{"compound": "hexagonal zinc telluride", "space_group": "P6_3mc, hexagonal", "system": "+4.5% strain along the [0001] axis, no transverse cell relaxation", "method": "HSE", "theoretical bandgap [eV]": 1.9, "expt.": "ZnTe (P63mc): band gap 2.3 eV (nanostructure, micro-photoluminescence of single nanowires at room temperature)"}
{"compound": "magnesium gallate", "space_group": "Cmcm, orthorhombic", "method": "r²SCAN", "minimum optical phonon frequency ω_min at the Γ point (imaginary modes negative) [cm⁻¹]": 55.57, "average ε∞": 3.801, "orientationally averaged refractive index in the long-wavelength limit": 1.950, "expt.": "MgGa2O4 (spinel, Fd-3m): refractive index 1.869 (single crystal, at 800 nm, ellipsometry)"}
{"compound": "CdScAlSe3Te", "space_group": "P1", "method": "GGA-PBEsol", "remark": "without LO-TO splitting", "highest Γ-point phonon frequency [cm⁻¹]": 357}
{"compound": "Cu2FeI4", "space_group": "I-42m, tetragonal", "method": "LDA+U", "highest spin magnetic moment among all atomic sites [μB]": 3.648}
{"compound": "TiNb2Au9", "space_group": "P-3m1, trigonal", "method": "PBEsol+SOC", "remark": "doubtful: a missing or small moment may come from starting with too little spin, or none", "DOS near EF (about ±0.4 eV) [states/eV per atom]": 1.587, "highest spin magnetic moment among all atomic sites [μB]": 0.001}
{"compound": "ZrTe2S6", "space_group": "C2/m, monoclinic", "method": "HSE06+D3(BJ)", "theoretical bandgap [eV]": 1.3}
{"compound": "Cd4SSe3", "space_group": "Pm", "system": "-0.8% biaxial strain in the (001) plane", "method": "Stillinger-Weber (force field)", "strain energy Es [meV/atom]": 1.194, "half-trace of the in-plane stress tensor (compression negative) [GPa]": -0.918}
{"compound": "L12 Pt3Sn", "space_group": "Pm-3m", "system": "-0.5% biaxial strain in the (111) plane", "method": "vdW-DF-C09", "remark": "without LO-TO splitting", "highest Γ-point phonon frequency [cm⁻¹]": 184}
{"compound": "Sr2ScRuO6", "space_group": "Fm-3m", "system": "on the lattice of Ba2ScRuO6", "method": "LDA", "magnetic moment per atom [μB/atom]": 0.2}
{"compound": "molybdenum", "space_group": "P6/mmm, hexagonal", "method": "GAM", "theoretical bandgap [eV]": 0.0, "expt.": "Mo (phase not stated): band gap 0 eV (a metal, no gap)"}
{"compound": "LaRh2Si2N", "space_group": "I4/mmm", "method": "SevenNet-l3i5 (machine-learned potential)", "elastic stiffness coefficient c44 [GPa]": 31.58, "Poisson's ratio (Voigt–Reuss–Hill average)": 0.398, "longitudinal acoustic velocity (polycrystalline average) [km s⁻¹]": 5.572, "speed of sound (shear waves, polycrystal) [km s⁻¹]": 2.298, "Debye characteristic temperature from elastic data [K]": 305.7}
{"compound": "MnBiSbO6", "space_group": "P312, trigonal", "method": "PET-OMat-S (machine-learned potential)", "remark": "doubtful: the cell and its end members may not have kept one structure", "ΔE_mix vs. P-31m MnSb2O6 and P-31m MnBi2O6 [meV/atom]": 7.118}
{"compound": "GaSbO4", "space_group": "P21/c", "method": "GGA-PBEsol", "remark": "doubtful", "low-frequency dielectric constant": 14}
{"compound": "Sc2ZrIn", "space_group": "P4/mmm", "system": "+2% biaxial strain in the (001) plane", "method": "PET-OMAD-S (machine-learned potential)", "remark": "doubtful: it relaxed to a cell whose proportions differ from the given one's by over 8%", "minimum optical phonon frequency ω_min at the Γ point (imaginary modes negative) [cm⁻¹]": 97.80}
{"compound": "Ca3Sn2PbS6", "space_group": "C2/m", "method": "r²SCAN", "remark": "without LO-TO splitting", "highest Γ-point phonon frequency [cm⁻¹]": 234}
{"compound": "CdAl4Sb4S", "space_group": "R3m, rhombohedral", "method": "GGA-PBEsol", "minimum optical phonon frequency ω_min at the Γ point (imaginary modes negative) [cm⁻¹]": 32.36}
{"compound": "SiB", "space_group": "R3m, rhombohedral", "method": "r2SCAN+SOC", "cell volume per atom [Å^3/atom]": 10}
{"compound": "ordered AlP0.25As0.75", "space_group": "Amm2, orthorhombic", "method": "SCAN+rVV10", "cell volume per atom [Å^3/atom]": 22}
{"compound": "TiGeO4", "space_group": "Cmmm, orthorhombic", "system": "at 5 GPa", "method": "r²SCAN", "remark": "without LO-TO splitting", "highest Γ-point phonon frequency [cm⁻¹]": 851}
{"compound": "BaLuPd2Ga2", "space_group": "P-3m1, trigonal", "method": "GGA-PBEsol", "DOS near EF (about ±0.2 eV) [states/eV per atom]": 0.669, "Hill shear modulus [GPa]": 19.06, "E_VRH [GPa]": 52.19, "elastic stiffness coefficient c11 [GPa]": 120.9, "elastic stiffness coefficient c12 [GPa]": 65.34, "elastic stiffness coefficient c13 [GPa]": 45.05}
{"compound": "Ga5N2P2As", "space_group": "R3m, rhombohedral", "method": "r²SCAN", "minimum optical phonon frequency ω_min at the Γ point (imaginary modes negative) [cm⁻¹]": 54.54}
{"compound": "Sn2GeSi5", "space_group": "P3m1", "system": "-0.8% biaxial strain in the (0001) plane", "method": "OFR2", "DOS near EF (about ±0.2 eV) [states/eV per atom]": 0.085, "strain energy Es [meV/atom]": 1.780, "half-trace of the in-plane stress tensor (compression negative) [GPa]": -1.371}
{"compound": "CrHfWN3", "space_group": "P3m1, trigonal", "method": "GGA-PBEsol", "remark": "without LO-TO splitting", "highest Γ-point phonon frequency [cm⁻¹]": 635}
{"compound": "Cu2In", "space_group": "Cmcm, orthorhombic", "system": "(001)-plane biaxial strain: +1.5%", "method": "r²SCAN", "minimum optical phonon frequency ω_min at the Γ point (imaginary modes negative) [cm⁻¹]": 68.35}
{"compound": "GaAlNAs", "space_group": "P2221", "method": "rSCAN", "theoretical bandgap [eV]": 0.0}
{"compound": "K2In2Si3GeO12", "space_group": "P1, triclinic", "method": "GGA-PBEsol", "bulk modulus [GPa]": 102}
{"compound": "YIr3B2", "space_group": "P6/mmm, hexagonal", "method": "GGA-PBEsol", "cell volume per atom [Å^3/atom]": 13, "expt.": "YIr3B2 (C2/m): volume 13.18 Å³/atom (diffraction)"}
{"compound": "Na2Li2SrP2", "space_group": "R-3m", "method": "MACE-MPA-0 (machine-learned potential)", "remark": "without LO-TO splitting", "highest Γ-point phonon frequency [cm⁻¹]": 352}
{"compound": "BePbZn2S4", "space_group": "I-42m", "method": "WC", "theoretical bandgap [eV]": 0.9}
{"compound": "Pb3O4", "space_group": "Pbam", "system": "+4.5% uniaxial strain along [010]", "method": "GGA-PBEsol", "low-frequency dielectric constant": 29, "expt.": "unstrained Pb3O4 (P42/mbc): static permittivity 17.8 (at 400 MHz)"}
{"compound": "bismuth sulfoiodide", "space_group": "C2/m, monoclinic", "method": "PET-OMAD-S+D3(BJ) (machine-learned potential)", "minimum optical phonon frequency ω_min at the Γ point (imaginary modes negative) [cm⁻¹]": 39.16}
{"compound": "TiHfSb", "space_group": "I4/mmm, tetragonal", "method": "GGA-PBEsol", "bulk modulus [GPa]": 113}